Calculated properties

formula  symmetry  system  method  remark  V/N [Å³/atom]  experiment
intermetallic Fe$_2$PtPdNi$_4$  Amm2, #38  -1% uniaxial strain along [001]  EAM (force field)  -  11.9  -
R8 Ge  R-3  -0.75% biaxial strain in the (11-20) plane  GFN1-xTB (tight binding)  -  22.2  unstrained Ge (Fd-3m): volume 22.64 Å³/atom (298 K, diffraction)
intermetallic CoAgAl  I4mm, #107  -  MACE-MPA-0 (machine-learned potential)  -  14.1  -
Al6P2As3Sb  Cm  -0.8% uniaxial strain along [001]  PBE  -  23.4  -
copper lead phosphide Cu$_4$PbP$_{10}$  R3m, #160  -  PBEsol  -  18.2  -
Ge$_5$HfN$_8$  Pm, #6  -  revPBE  -  13.7  -
iron oxide Fe$_2$O$_3$  R-3c, #167  -  PBEsol  -  8.6  volume 10.04 Å³/atom (diffraction)
tin oxide SnO$_2$  P6$_2$22, #180  -  SevenNet-0 (machine-learned potential)  -  23.4  SnO2 (P42/mnm): volume 11.92 Å³/atom (diffraction)
B19 TiPd  Pmma  -  r2SCAN  -  15.5  TiPd (Pm-3m): volume 16.08 Å³/atom (diffraction)
CaLaSn6  P4/mmm  -2% biaxial strain in the (110) plane  PBEsol  -  25.5  -
Mn3ZnN  Pm-3m  -  MACE-MPA-0 (machine-learned potential)  not the ground state  11.1  volume 11.88 Å³/atom (diffraction)
zinc-blende SnC  F-43m  -  r2SCAN+rVV10  -  16.0  -
SnCdHgSe3  P3m1  -  r2SCAN+SOC  -  31.8  -
AlB$_5$As$_6$  Amm2, #38  -  LDA  -  18.5  -
TaNb2C3  Immm  -  MACE-MPA-0 (machine-learned potential)  -  11.4  -
SnSi$_5$Ge$_6$  P3m1, #156  +3% biaxial strain in the (0001) plane  SevenNet-l3i5 (machine-learned potential)  -  24.1  -